According to r²SCAN, InSi (space group Cmcm) has a volume of 22 Å³/atom.
At the PBEsol level, AgHg₂BSe₂S₂ (space group Pmn2₁) shows a volume of 22 Å³/atom.
At the PET-OMat-S+D3(BJ) (machine-learned potential) level, MgTe (space group F-43m) (-2.4% uniaxial strain along [001]) shows a volume of 33 Å³/atom. Measurements on unstrained MgTe (P63mc) find a volume of 32.42 Å³/atom (diffraction).
At the GAM level, TiIr (space group Cmmm) (-0.75% biaxial strain in the (001) plane) shows a volume of 15 Å³/atom. Measurements on unstrained TiIr (P4/mmm) find a volume of 14.74 Å³/atom (diffraction).
At the SevenNet-l3i5 (machine-learned potential) level, Li4ZrS4 (space group I-42m) shows a volume of 23 Å³/atom.
According to OFR2, SrRu₂Si₂ (space group I4/mmm) has a volume of 18 Å³/atom.
According to r²SCAN, LiY₂AuO₂Te₂ (space group P4̄m2) has a volume of 20 Å³/atom.
According to HSE06, Ca₂RuZn₃ (space group R3̄m) has a volume of 19 Å³/atom.
At the PET-OMat-S (machine-learned potential) level, Sc3MgIn2 (space group P4/mmm) shows a volume of 23 Å³/atom.
According to GFN1-xTB (tight binding), Ge7C (space group Pmm2) has a volume of 21 Å³/atom.
According to PET-OMAD-S (machine-learned potential), In2Al3P4As (space group R3m) has a volume of 23 Å³/atom.
At the r²SCAN level, Y₃GaO₆ (space group Cmc2₁) (at 12 GPa) shows a volume of 12 Å³/atom.
According to PBEsol, SnSi₂ (space group I4̄m2) has a volume of 24 Å³/atom.
At the HSE06 level, SnGe6C (space group Cm) shows a volume of 21 Å³/atom.
According to MACE-MPA-0 (machine-learned potential), Ti2Mo2CN (space group Imm2) has a volume of 12 Å³/atom.
At the MS0 level, C (space group Fd-3m) (-2.4% biaxial strain in the (110) plane) shows a volume of 5 Å³/atom. In experiments on unstrained C (Fd-3m), the volume is 5.67 Å³/atom (303 K, diffraction).
According to PBEsol, CsRb3N6I2 (space group P4) has a volume of 27 Å³/atom.
At the N12 level, VGeP (space group I4mm) shows a volume of 13 Å³/atom.
According to PET-MAD-S 1.6 (machine-learned potential), ω-titanium (-1.5% uniaxial strain along [0001]) has a volume of 17 Å³/atom. Experiment gives unstrained Ti (P63/mmc) a volume of 17.66 Å³/atom (diffraction).
According to TPSS, Al₃PAs₂ (space group I4̄m2) has a volume of 22 Å³/atom.
According to rev-vdW-DF2, 2H-stannic sulfide (space group P3̄m1) (at 1.5 GPa) has a volume of 22 Å³/atom.
At the r²SCAN level, Cd₄SSeTe₂ (space group P3m1) shows a volume of 31 Å³/atom.
At the HISS level, AgInTe2 (space group I-42d) (at 2 GPa) shows a volume of 32 Å³/atom. When AgInTe2 (I-42d) at ambient pressure is measured, the volume is 33.02 Å³/atom (diffraction).
According to LDA, ZnGa₄As₄S (space group R3m) has a volume of 22 Å³/atom.